{"formula": "silica", "sg": "C2", "case": "biaxially strained by -2.4% in the (010) plane, cell otherwise fixed", "experimental value": "unstrained SiO2 (P42/mnm): highest zone-centre phonon = 966.2 cm⁻¹ (Raman)", "xc": "non-SCC DFTB (tight binding)", "remark": "without LO-TO splitting", "highest zone-center phonon [cm⁻¹]": 1189}
{"formula": "ordered As0.5P1.5Bi", "sg": "Cm", "xc": "HSE06+D3(BJ)", "remark": "doubtful: the gap is so narrow that the bands may be crossed or inverted", "calculated band gap [eV]": 0.07}
{"formula": "CaCdCl2H2O2", "sg": "P3m1", "xc": "r²SCAN", "volume [Å³ per atom]": 15.4}
{"formula": "AlGa3N2P2", "sg": "Pmm2", "xc": "PBEsol", "bulk modulus [GPa]": 120}
{"formula": "Ga2Hf", "sg": "Cmcm", "xc": "HSE06", "lowest optical phonon at the zone centre (negative if imaginary) [cm⁻¹]": 69.66}
{"formula": "Hg4Se2Te5Zn3", "sg": "R3m", "xc": "Stillinger-Weber (force field)", "remark": "without LO-TO splitting", "highest zone-center phonon [cm⁻¹]": 291}
{"formula": "MgPb3Sn2Te6", "sg": "C2/m", "case": "at 4 GPa", "xc": "HSE06", "calculated band gap [eV]": 0.66}
{"formula": "Mg2Zr3", "sg": "R-3m", "xc": "EAM (force field)", "volume [Å³ per atom]": 22.0}
{"formula": "Nb2CN", "sg": "Pmma", "xc": "PBEsol", "formation energy [eV per atom]": -0.95}
{"formula": "CdZnSn2As4", "sg": "I-4", "case": "at 4.5 GPa", "xc": "PBEsol", "lowest optical phonon at the zone centre (negative if imaginary) [cm⁻¹]": 36.45}
{"formula": "CdCsLiS2", "sg": "I-4m2", "xc": "PBEsol", "long-wavelength refractive index (mean over directions)": 2.179, "birefringence (extraordinary less ordinary index)": -0.141}
{"formula": "Ge2NbSi2Ta", "sg": "Amm2", "xc": "LDA", "formation energy [eV per atom]": -0.39}